DFT results

formula, symmetry, case, theory, atomic volume [A^3/atom], observed
Bi2SnGa, "I-42d, #122", -, r²SCAN+rVV10, 36.8, -
Al3AgP2S2, "Pmc2_1, #26", -, r2SCAN, 20.9, -
InAgBa2Te3, "Cmce, #64", -, r²SCAN+rVV10, 36.9, -
rhombohedral nickel(II) sulfide, -, no spin, r2SCAN, 13.6, NiS (R3m): volume = 13.96 Å³/atom (diffraction)
lithium nickel vanadate, "P4_122, #91", -, r²SCAN+U, 9.8, -
Sn3Ag2PtNa3, "Pnma, #62", -, r2SCAN, 23.0, -
Pt2RhCo2, "I4/mmm, #139", -, r2SCAN, 13.5, -
Th2MoO12As2, "C2/c, #15", -, r2SCAN, 17.3, -
Y4Sc2O9, C2/m, -, r2SCAN, 12.9, -
weberite-type NbGd3O7, "Cmcm, #63", -, r2SCAN, 13.7, -
PtNd3Cl3, "I4_132, #214", -, r²SCAN+rVV10, 28.5, -
iridium monosulfide, "P4_2/mmc, #131", -, r²SCAN+rVV10, 16.8, -
MoTaTe3I, "Pmna, #53", -, r²SCAN+rVV10, 26.8, -
HZO, "P2_1/c, #14", -, r2SCAN, 11.2, -
Rh3K2Te6, "C2/m, #12", -, r²SCAN+rVV10, 29.7, -
Mg6GeO8, "Fm-3m, #225", -, r2SCAN, 9.8, -
ReZn16P7N24, "P1, #1", no spin, r²SCANh, 10.7, -
Fe3Te4, "I-42m, #121", -, r2SCAN, 29.7, -
Ag2Te3O8, "P-1, #2", -, r2SCAN, 14.6, -
CuLiO2, "I4_1/amd, #141", -, r²SCAN+U, 9.1, -
Ta32Se5S8, "Imm2, #44", -, r²SCAN+rVV10, 17.8, -
AcB6, "P-6m2, #187", -, r2SCAN, 12.6, -
SnCuZr, "P6_3/mmc, #194", -, r2SCAN, 18.6, -
CoPaSi, "Pnma, #62", -, r2SCAN, 17.1, -
dinickel nitride, "P4_2/mnm, #136", -, r2SCAN, 9.6, -
TaGaZn2N4, "Pmn2_1, #31", -, r2SCAN, 12.2, -
yttrium tritelluride, "Cmcm, #63", -, r²SCAN+D4, 30.2, -
In2PtPd, "P4/mmm, #123", -, r2SCAN, 17.6, -
Mn4BBi2, "I4/mcm, #140", -, r2SCAN, 17.5, -
Ta3La8PbO21, "C2/m, #12", -, r²SCANh, 14.9, -
D022 Ni3V, -, -, r2SCAN, 10.8, volume = 11.14 Å³/atom (diffraction)
Rh15Ni48Ca, "P-6m2, #187", -, r2SCAN, 11.6, -